Computed values

[GW (G₀W₀@PBEsol)] MgZnO2 in R3m, no. 160, (0001) biaxial strain, ε = +1.5%: calculated lowest direct bandgap = 3.166 eV; vs measured: MgZnO2 (alloy, P63mc): band gap 4.5 eV (film)
[LAK] Nb2VN3 in C2/m, +3% biaxial strain in the (001) plane: DOS within ~0.4 eV of E_F = 0.257 states/eV per atom
[GGA-PBEsol] PdTe2 in P-3m1, -1% biaxial strain in the (0001) plane: lowest zone-centre optic mode frequency (negative when imaginary) = 83.17 cm-1
[DFT-LDA] NbSeTe in P3m1: DOS within ~0.4 eV of E_F = 0.757 states/eV per atom